Simulation summary

compound & symmetry & method & result & lab value \\
\hline
Co2(TeO3)F2 & Pnma & r2SCAN+U & calculated smallest direct gap 3.59 eV; calculated band gap in the presence of spin-orbit coupling 3.46 eV & - \\
matlockite lead chlorofluoride & - & r2SCAN & calculated smallest direct gap 3.90 eV; calculated band gap in the presence of spin-orbit coupling 3.55 eV & band gap = 5.2 eV (single crystal, reflection spectroscopy), optical gap = 4.59 eV (single crystal, transmission edge) \\
cesium vanadium bromide (CsVBr3) & P63/mmc & r2SCAN+U+rVV10 & calculated smallest direct gap 3.13 eV & - \\